Crystal & Symmetry & Case & observed & Functional & Remark & Result \\
\hline
CoCuAl4O8 & F-43m & - & - & GGA-PBEsol & - & density of states within about 0.4 eV of the Fermi energy 0.457 states/eV per atom; near-E$_F$ spin polarization -78.52 %; highest spin moment of any atom 2.582 Bohr magnetons \\
rhombohedral TiCo$_3$ & R-3m & in the unit cell of WCo$_3$ & - & GGA-PBEsol & - & density of states within about 0.4 eV of the Fermi energy 1.300 states/eV per atom; near-E$_F$ spin polarization -44.22 %; highest spin moment of any atom 1.027 Bohr magnetons \\
orthorhombic Ge$_2$SnSiO$_8$ & Pmmm & - & - & MACE-MPA-0+D3(BJ) (machine-learned potential) & - & bulk modulus 219 GPa \\
cubic LiZrRhGe & F-43m & - & - & TASK & doubtful & m$_e$* 4.01 m0 \\
Y5ScSb6 & C2/m & -0.75% biaxial strain in the (001) plane & - & r2SCAN meta-GGA & - & d$_{max}$ from Sc to its first coordination shell 3.010 Å; lattice strain perpendicular to the (001) planes 0.666 % \\
orthorhombic Zr$_4$V$_2$Ge$_5$ & Ibam & - & - & PET-OMat-S (machine-learned potential) & - & min. optical phonon freq. at Γ (imag. as negative) 77.49 cm^-1 \\
tetragonal YGe$_2$ & I4$_1$/amd & - & - & HSE06 hybrid DFT & - & atomic volume 21.6 A^3/atom \\
cubic VRh$_3$ & Pm-3m & (111) in-plane biaxial strain of +0.8% & - & PBEsol+DMFT & - & long-time d-shell moment in the paramagnet (maximum over sites) 0.150 Bohr magnetons; maximum equal-time d-shell moment 1.867 Bohr magnetons; quasiparticle mass enhancement 1/Z 1.206 \\
B19 TiAu & - & under an applied pressure of 2.5 GPa & TiAu (Pm-3m) at ambient pressure: volume = 17.23 Å³/atom (diffraction) & GGA-PBEsol & - & atomic volume 16.0 A^3/atom \\
monoclinic GeCl$_3$F$_3$Si & C2/m & under an applied pressure of 4 GPa & - & HSE06+D3 & - & m$_e$* 0.72 m0 \\
orthorhombic CrS$_2$ (chromium disulfide) & Fmm2 & - & - & HSE06+D3(BJ) & - & calculated bandgap energy 1.07 eV \\
trigonal Ca$_3$ZnTaNbO$_9$ & P3m1 & - & - & MACE-MPA-0 (machine-learned potential) & - & formation energy -2.81 eV per atom \\
monoclinic TiSn$_2$PtTe$_8$ & Cm & - & - & r2SCAN+rVV10 & - & atomic volume 29.3 A^3/atom \\
rhombohedral NaTbSe$_2$ & R-3m & (11-20) in-plane biaxial strain of -1.5% & - & GGA-PBEsol & - & magnetization M 1.50 μB/atom \\
tetragonal CoNi$_8$ & I4/mmm & - & - & SevenNet-0 (machine-learned potential) & - & atomic volume 10.8 A^3/atom \\
orthorhombic MgSc$_2$Te$_4$ & Ama2 & - & - & MACE-MPA-0 (machine-learned potential) & - & min. optical phonon freq. at Γ (imag. as negative) 27.69 cm^-1 \\
USbTe & P4/nmm & - & ordered moment = 1.93 μB (tetragonal P4/nmm, single crystal, for U, magnetization) & HSE06 hybrid DFT & - & density of states within about 0.2 eV of the Fermi energy 0.406 states/eV per atom; near-E$_F$ spin polarization 49.09 %; highest spin moment of any atom 2.618 Bohr magnetons \\
TiNi4Au & F-43m & - & - & optB88-vdW & - & formation energy -0.33 eV per atom \\
rhombohedral MgSe (magnesium selenide) & R3m & - & MgSe (zinc blende, F-43m): band gap = 4.05 eV (300 K) & r2SCAN meta-GGA & - & calculated bandgap energy 3.35 eV \\
tetragonal CS$_2$ (carbon bisulfide) & P4$_2$/mnm & under an applied pressure of 2 GPa & - & r2SCAN+D3(BJ) & - & atomic volume 22.2 A^3/atom \\
triclinic TaNb$_2$MoC$_4$ & P-1 & P-1-ordered & - & DFT-LDA & doubtful: the cells may differ in a second way, such as a distortion that only some of them made, so their differences needn't come from the stated change & density of states within about 0.4 eV of the Fermi energy 0.313 states/eV per atom \\
tetragonal ordered Hg$_{0.25}$Zn$_{0.75}$Se & P-4m2 & - & - & GGA-PBEsol & - & m$_e$* 0.05 m0 \\
monoclinic HfTi$_2$Zn$_2$Al$_2$ & C2/m & (001) in-plane biaxial strain of +2.25% & - & WC & - & calculated bandgap energy 0.00 eV \\
orthorhombic Ta$_6$MoW$_4$Ir & Imm2 & - & - & r2SCAN+rVV10 & doubtful: it includes the strain energy of another functional's geometry & formation energy -0.25 eV per atom \\